Simulation summary

crystal & space group & system & functional & remark & result & experiment \\
\hline
VMoSi$_4$ & C2/m, no. 12 & - & DFT-PBEsol & - & cell volume per atom 13 Å3/atom & - \\
Ba$_2$La$_2$O$_2$SeS$_2$ & C2/m, no. 12 & - & DFT (r2SCAN) & - & avg. distance from S to its 5 NNs 3.193 Å; avg. distance from Se to its 5 NNs 3.114 Å & - \\
Zr$_5$MoN$_6$ & P$\bar{6}$m2, no. 187 & - & DFT-PBEsol & - & formation energy -1.6 eV per atom & - \\
NaSrInF$_6$ & P312, no. 149 & - & DFT-PBEsol & - & lowest q = 0 optical phonon frequency ν$_{opt}$ (minus sign if imaginary) 72.31 cm^-1; relative permittivity ε$_r$ (electronic contribution, averaged over directions) 2.121; n$_{avg}$ (long-wavelength limit, mean over directions) 1.456; signed birefringence (n$_ε$ − n$_ω$) -0.009 & - \\
AuCu$_4$ & I4/m, no. 87 & - & DFT (r2SCAN) & - & density of states within about 0.2 eV of the Fermi energy 0.282 states/eV per atom & - \\
MgYAu$_2$ & P6$_3$/mmc, no. 194 & - & r²SCAN+SOC & - & density of states within about 0.2 eV of the Fermi energy 0.604 states/eV per atom & - \\
Sc2GaP & Cmcm & - & optPBE-vdW & - & theoretical band-gap energy 0.0 eV & - \\
CdInPSe & R3m & - & DFT (LDA) & - & CBM effective mass 0.03 m_0 & - \\
IrCu2Zn & I4/mmm & - & DFT-PBEsol & - & density of states within about 0.2 eV of the Fermi energy 0.605 states/eV per atom; average v$_F$ 3.957 10⁵ m/s; G$_H$ 54.19 GPa; polycrystalline Young's modulus (Hill) 149.0 GPa; elastic stiffness c11 239.7 GPa; elastic stiffness c12 175.1 GPa & - \\
SrPtZn2 & R-3m & - & BEEF-vdW & - & cell volume per atom 23 Å3/atom & - \\
Ba$_2$Sr$_2$Bi$_2$O & I4/mmm, no. 139 & - & r²SCAN+rVV10 & - & harmonic mean of the directional hole effective masses 0.258 m_0 & - \\
Pd$_4$AuSn & C2/m, no. 12 & - & SevenNet-0 (machine-learned potential) & without LO-TO splitting & ω$_{max}$(Γ) 156 cm^-1 & - \\
W$_2$TiSe$_4$Te$_2$ & P3m1, no. 156 & - & hybrid DFT (HSE06) & - & theoretical band-gap energy 0.0 eV & - \\
WAlO4 & Cmmm & - & MACE-MPA-0 (machine-learned potential) & doubtful: it relaxed to a cell whose proportions differ from the given one's by over 8% & cell volume per atom 11 Å3/atom & WAlO4 (C2/m): volume 9.78 Å³/atom (diffraction) \\
TiGaSi & Cmcm, no. 63 & 12 GPa & HISS & - & theoretical band-gap energy 0.0 eV & - \\
Zr3Ti2Ag & P4/mmm & - & PBEsol+DMFT & - & largest persistent d-electron local moment in the paramagnet 0.156 μB; highest instantaneous on-site magnetic moment of the d electrons 1.649 μB; mass enhancement m*/m 1.084 & - \\
AgRu$_2$ & P6$_3$/mmc, no. 194 & - & DFT (r2SCAN) & - & bulk resistivity × MFP, c direction 11.99 10⁻¹⁶ Ω m² & - \\
SrPtSeO6 & P312 & - & BEEF-vdW & - & elastic Debye temperature θ$_D$ 388.4 K & - \\
BF2 & P21/c & at 1 GPa & rVV10 & - & cell volume per atom 12 Å3/atom & BF2 (P21/c) at ambient pressure: volume 14.07 Å³/atom (diffraction) \\
BaCdOTe & P6$_3$mc, no. 186 & - & DFT (r2SCAN) & - & theoretical minimum direct band gap 2.105 eV & - \\
KAsS2 & P-3m1 & - & DFT-PBEsol & without LO-TO splitting & ω$_{max}$(Γ) 280 cm^-1 & - \\
InSbO3 & R3m & - & DFT (r2SCAN) & - & static ε$_r$ 9 & - \\
Si$_2$GeSn & R3m, no. 160 & 4 GPa & PET-OMAD-S (machine-learned potential) & - & cell volume per atom 23 Å3/atom & - \\
RuPtGa2 & P4/mmm & - & DFT-PBEsol & - & elastic stiffness c33 269.1 GPa; elastic stiffness c44 74.63 GPa; Poisson's ratio (Hill) 0.351; longitudinal sound velocity v$_l$ (polycrystalline) 4.882 km s⁻¹; transverse wave speed c$_T$ in a polycrystalline solid 2.338 km s⁻¹; elastic Debye temperature θ$_D$ 325.5 K & - \\
Ca$_4$SbCl$_5$ & Immm, no. 71 & - & evGW@r²SCAN & - & theoretical band-gap energy 3.5 eV & - \\
HgCd$_4$SSe$_4$ & R3m, no. 160 & - & Stillinger-Weber (force field) & - & G$_H$ 29.89 GPa; polycrystalline Young's modulus (Hill) 75.85 GPa; elastic stiffness c11 97.53 GPa; elastic stiffness c12 34.63 GPa; elastic stiffness c13 31.61 GPa; elastic stiffness c33 100.9 GPa & - \\
TiSSe & P2$_1$/m, no. 11 & - & DFT (LDA) & - & density of states within about 0.2 eV of the Fermi energy 0.242 states/eV per atom & - \\
LiIrS2 & R-3m & - & SCAN & doubtful: it includes the strain energy of another functional's geometry & formation energy -0.9 eV per atom & - \\
cotunnite-type PbBr$_2$ & - & 4 GPa & DFT-PBEsol & - & bulk modulus B$_0$ 50 GPa & - \\
chalcopyrite CuAlS2 & I-42d & -1.5% biaxial strain in the (110) plane & DFT (r2SCAN) & - & lowest q = 0 optical phonon frequency ν$_{opt}$ (minus sign if imaginary) 79.59 cm^-1 & - \\
AgRhSe$_2$ & R$\bar{3}$m, no. 166 & - & HSEsol & - & theoretical minimum direct band gap 1.209 eV & - \\
Zr$_4$Si$_4$SeS$_3$ & I4mm, no. 107 & - & PBE0-1/3 & doubtful: it includes the strain energy of another functional's geometry & enthalpy of mixing ΔH$_{mix}$ from the P4/nmm end members ZrSiS and ZrSiSe 10.59 meV/atom & - \\